Calculated properties

* FeCoPdRh (space group Pmmm): DFT-PBE density of states within about 0.2 eV of the Fermi level 1.036 states/eV per atom, mean Fermi velocity 3.166 10⁵ m/s, spin polarisation near the Fermi level -25.30 %, largest spin moment on one atom 2.885 μB
* TaW2N3 (space group R32), +1% biaxial strain in the (0001) plane: DFT (r2SCAN) density of states within about 0.2 eV of the Fermi level 0.459 states/eV per atom, energy relative to the unstrained cell 4.407 meV/atom, mean in-plane stress, positive in tension 6.676 GPa
* Mn2PtCo (space group C2/m), at 7.5 GPa: DFT (LDA) density of states within about 0.2 eV of the Fermi level 1.385 states/eV per atom, mean Fermi velocity 2.725 10⁵ m/s
* Au (space group Fm-3m): optB88-vdW density of states within about 0.2 eV of the Fermi level 0.285 states/eV per atom, mean Fermi velocity 13.71 10⁵ m/s, shear modulus (Hill average) 23.86 GPa, Young's modulus (Hill average) 67.89 GPa, elastic constant C11 161.9 GPa, elastic constant C12 139.4 GPa; vs observed: shear modulus 29 GPa, Young's modulus 79 GPa (fcc), C11 186 GPa (fcc, single crystal, 298 K), C12 163 GPa (single crystal, 300 K)
* Co2HfGa2 (space group I4/mmm), under uniaxial strain of +2% in the [001] direction, other dimensions fixed: DFT-PBEsol density of states within about 0.2 eV of the Fermi level 0.597 states/eV per atom, uniaxial stress, positive in tension 4.622 GPa
* Ga3PAsSb (space group P3m1): DFT-PBEsol density of states within about 0.2 eV of the Fermi level 0.030 states/eV per atom
* IrCu (space group P4/mmm): LDA (VWN) density of states within about 0.2 eV of the Fermi level 1.480 states/eV per atom, mean Fermi velocity 3.538 10⁵ m/s, Drude plasma energy (mean over directions) 7.538 eV, Drude plasma energy (in the basal plane) 8.107 eV, Drude plasma energy (along c) 6.249 eV, resistivity times mean free path, ρλ (mean over directions) 4.398 10⁻¹⁶ Ω m²
* MgBNi3 (space group Pm-3m), lattice fixed to that of MgCNi3: DFT-PBEsol density of states within about 0.2 eV of the Fermi level 0.744 states/eV per atom, largest spin moment on one atom 0.000 μB
* HfWN2 (space group P-3m1): DFT-PBE density of states within about 0.2 eV of the Fermi level 0.218 states/eV per atom, mean Fermi velocity 4.201 10⁵ m/s
* Ru2Rh (space group Cmcm), -2% biaxial strain in the (100) plane: rSCAN density of states within about 0.2 eV of the Fermi level 0.799 states/eV per atom
* SrCu2Ga (space group R-3m): r²SCAN+rVV10 density of states within about 0.2 eV of the Fermi level 0.450 states/eV per atom, mean Fermi velocity 6.549 10⁵ m/s
* B1 CrN: DFT (LDA) (remark: not the ground state) density of states within about 0.2 eV of the Fermi level 0.928 states/eV per atom, mean Fermi velocity 3.161 10⁵ m/s, spin polarisation near the Fermi level 22.67 %, largest spin moment on one atom 1.316 μB; vs observed: ordered moment 2.4 μB (for Cr, in the orthorhombic phase below the Néel point, by neutron diffraction)
* FeNi (space group R-3m): DFT (r2SCAN) density of states within about 0.2 eV of the Fermi level 0.816 states/eV per atom, mean Fermi velocity 3.917 10⁵ m/s, spin polarisation near the Fermi level -67.48 %, largest spin moment on one atom 2.822 μB; vs observed: FeNi (alloy, Fm-3m): ordered moment 2.6 μB (for Fe, neutron diffuse scattering)
* ScNbInC (space group P-6m2): DFT (r2SCAN) density of states within about 0.2 eV of the Fermi level 0.302 states/eV per atom
* ordered Zr0.5Hf0.5Ge (space group Immm): DFT-PBEsol density of states within about 0.2 eV of the Fermi level 0.408 states/eV per atom, mean Fermi velocity 4.929 10⁵ m/s
* Ge2Si3C3Sn2 (space group P3m1): rev-vdW-DF2 density of states within about 0.2 eV of the Fermi level 0.166 states/eV per atom
* ordered Hf0.25Ti0.75Si (space group Pmmm), under uniaxial strain of -2.25% in the [001] direction: DFT-PBEsol density of states within about 0.2 eV of the Fermi level 0.538 states/eV per atom, energy relative to the unstrained cell 4.264 meV/atom, uniaxial stress, positive in tension -3.970 GPa
* NiH (space group Fm-3m): DFT (r2SCAN) (remark: doubtful) density of states within about 0.2 eV of the Fermi level 0.379 states/eV per atom
* InGaPSb (space group R3m), under uniaxial strain of -2.4% in the [0001] direction: DFT-PBE density of states within about 0.2 eV of the Fermi level 0.139 states/eV per atom
* L10 CuNi, under uniaxial strain of +2% in the [100] direction: DFT-PBE (remark: doubtful) density of states within about 0.2 eV of the Fermi level 1.273 states/eV per atom
* LaFeSi (space group I4_1md): PW91 density of states within about 0.2 eV of the Fermi level 1.236 states/eV per atom, spin polarisation near the Fermi level -42.04 %, largest spin moment on one atom 1.681 μB
* ordered Al0.75In0.25 (space group Pm-3m), (111)-plane biaxial strain: -0.75%: DFT-PBE density of states within about 0.2 eV of the Fermi level 0.461 states/eV per atom, mean Fermi velocity 12.08 10⁵ m/s, energy relative to the unstrained cell 0.577 meV/atom, mean in-plane stress, positive in tension -0.632 GPa
* CdGeS3 (space group R3m): DFT (r2SCAN) density of states within about 0.2 eV of the Fermi level 0.389 states/eV per atom
* AgCu (space group P3m1), -1.5% biaxial strain in the (11-20) plane: AM05 density of states within about 0.2 eV of the Fermi level 0.287 states/eV per atom, mean Fermi velocity 11.11 10⁵ m/s